Formula; Space group; System; Theory; Remark; Result; measured
S2Sb2Te; -; 2D form, double layer, interlayer rotation 180°, S–S eclipsed across the interface; HSE06+D3; -; theoretical VBM–CBM gap 1.42 eV; -
TaMoRhCu5; Amm2; 1 + 1 superlattice; HSE06; -; theoretical VBM–CBM gap 0.00 eV; -
B2 AlPt; -; -; LDA; -; theoretical VBM–CBM gap 0.00 eV; AlPt (cubic chiral B20 (FeSi type), P213): band gap = 0 eV (metallic, no gap)
rock-salt HgTe; Fm-3m; -; HSE12s; -; theoretical VBM–CBM gap 0.00 eV; HgTe (F-43m): band gap = 0 eV (a semimetal, at an unstated temperature)
Co2GaMo; I4/mmm; -; PET-OMat-S (machine-learned potential); -; "elastic stiffness c44 72.76 GPa; maximum zone-centre vibrational frequency of the computational cell 255.5 1/cm; ν (Hill average) 0.352; isotropic aggregate VP 5.621 km s⁻¹; speed of sound (shear waves, polycrystal) 2.687 km s⁻¹; elastic Debye temperature θD 387.3 K"; -
BaSrCoGe; Pm; 1 + 1 superlattice; r²SCAN; -; mean atomic volume 33.0 Å³/atom; -
TaNbS; P4mm; 1 + 1 superlattice; rev-vdW-DF2; -; density of states within about 0.4 eV of the Fermi energy 0.550 states/eV per atom; -
Al2CuTi2; I4mm; -; optB88-vdW; -; density of states within about 0.4 eV of the Fermi energy 0.709 states/eV per atom; -
Ru3Ta2Ti2W; P4/mmm; superlattice with 4/4 periodicity; PBEsol; -; ΔEf -0.41 eV/atom; -
Al2Cu2HfNi2Zr; P-3m1; superlattice with 2/2 periodicity; PET-OMat-S (machine-learned potential); -; compression modulus 135 GPa; -
CoMnSi; Pnma; -; PET-OMat-S (machine-learned potential); -; mean atomic volume 11.9 Å³/atom; volume = 12.34 Å³/atom (diffraction)
Br4MnRb2; I4/mmm; -; r²SCAN; not the ground state; mean atomic volume 34.7 Å³/atom; -
Se2Ta; -; 2D form; LDA; -; vacuum work function 4.92 eV; -
Ir4CoPtNi2; P-4m2; 1 + 1 superlattice; HSE06; -; mean atomic volume 12.8 Å³/atom; -
Ge2Pt; Pnnm; -; SevenNet-0 (machine-learned potential); -; mean atomic volume 18.4 Å³/atom; volume = 17.39 Å³/atom (diffraction)
FeNbNi2; P4/mmm; -; PBEsol; -; net magnetic moment μ 0.20 μB per atom; -